* scandium monogermanide (ScGe) [Cmcm]: r²SCAN root-mean-square Fermi velocity 5.00 10⁵ m/s, plasma frequency along a 2.29 eV, plasma frequency along b 3.07 eV, plasma frequency along c 5.79 eV
* K2Ni3F8 [C2/m]: r²SCAN+U density 3.50 g/cm³, energy above competing phases 59 meV/atom
* Cd3Mn2Te5 [I-4m2]: r²SCAN shear modulus 13 GPa, Young's modulus 36 GPa
* NdMo6Se8 [R-3]: GGA-PBEsol density 7.48 g/cm³, states at Fermi level 0.44 per eV per atom
* In8Sb7As [F-43m]: r²SCAN shear modulus 23 GPa, Young's modulus 59 GPa
* CuGaSiSe4 [I-4]: an independent-particle absorption spectrum (r²SCAN, shifted to HSE06's gap) long-wave birefringence by independent particles 0.023, spread of the onset of absorption between polarisations 0.16 eV, long-wave refractive index by independent particles 2.64, electronic permittivity by independent particles 6.98, calculated height of the onset of absorption above the band gap 0.03 eV
* BeGeAsP (10-1) [Cc]: r²SCAN+rVV10 (remark: may be polar) surface energy 1.30 J/m2
* B2 AgCd (221): r²SCAN work function 4.12 eV
* CuRh2Se4 [Fd-3m]: r²SCAN+rVV10 volume 19.3 Å³/atom
* InSiS3 [P-31m]: r²SCAN formation energy -0.73 eV/atom
* Zr2TiO6 [P4_2/mnm]: r²SCAN lattice thermal conductivity along a at 300 K by the Boltzmann equation in r2SCAN 4.51 W/(m K), lattice thermal conductivity along b at 300 K by the Boltzmann equation in r2SCAN 4.51 W/(m K), lattice thermal conductivity along c at 300 K by the Boltzmann equation in r2SCAN 5.05 W/(m K), free path beyond which half of the heat is carried at 300 K by the Boltzmann equation in r2SCAN 5.6 nm, mean lattice thermal conductivity with one isotope of each element at 300 K by the Boltzmann equation in r2SCAN 4.75 W/(m K), share of the heat-carrying phonons' scattering that is by four-phonon collisions at 300 K by the Boltzmann equation in r2SCAN 16.2 %
* rhombohedral cuprous ferrite: Boltzmann equation in r²SCAN+U+rVV10 (remark: without scattering by spins) lattice thermal conductivity in r2SCAN+U with dispersion forces at 300 K in the worst direction 18.14 W/(m K), ratio of the lattice thermal conductivity in r2SCAN+U with dispersion forces at 300 K in the best direction to that in the worst 1.93, mean lattice thermal conductivity in r2SCAN+U with dispersion forces at 300 K 23.76 W/(m K); vs experimental value: thermal conductivity = 8.6 W/(m K) (301 K)
* wolframite-type GaTaO4 [P2/c]: r²SCAN+U volume 10.6 Å³/atom
* CdGa2SnAs4 [I-42m]: r²SCAN+rVV10 calculated band gap 0.27 eV
* AgBi3O6 [P2/m]: HSE06, with r²SCAN's spin-orbit correction calculated band gap in the photodiode 1.50 eV
* LuFeC2 [Amm2]: r²SCAN formation energy -0.26 eV/atom
* BaTi2Nb2O6 [P4/mmm]: r²SCANh density 6.24 g/cm³, energy above competing phases 24 meV/atom
* Y3Te2S2 [C2/m]: the Boltzmann equation for a metal (on r²SCAN's electron-phonon coupling, with PBEsol's spin-orbit correction) mean free path of electrons at 300 K in r2SCAN, with any correction for spin-orbit coupling 8.7 nm, phonon-limited resistivity at 300 K in r2SCAN, with any correction for spin-orbit coupling 43.96 μΩ cm, resistivity at 300 K of a square wire 8 nm wide in r2SCAN, with any correction for spin-orbit coupling 51.4 μΩ cm, Drude lifetime of the electrons at 300 K in r2SCAN, with any correction for spin-orbit coupling 13.6 fs, ratio of the highest to the lowest resistivity by direction 2.27, phonon-limited resistivity at 300 K along the best direction 29.88 μΩ cm
* AgGaO2 [Pna21]: r²SCAN lattice thermal conductivity in its best direction at 300 K by the Boltzmann equation in r2SCAN 0.99 W/(m K)
* InAlTe3 [Cc], (010) surface: r²SCAN surface energy 0.27 J/m2
* maleevite (BaSi2B2O8): r²SCAN shear modulus 60 GPa, Young's modulus 142 GPa
* Ni3Mo2O8(TeO3) [C2/m]: HSE06, on the structure from r²SCAN+U electronic permittivity 4.36
* ZnAl2Se2S2 [C2], temperature: 300: GGA-PBEsol lattice thermal conductivity along c at 300 K by the Boltzmann equation in PBEsol 8.82 W/(m K)
* LaBiTe [Pnma]: r²SCAN+rVV10 formation energy -1.39 eV/atom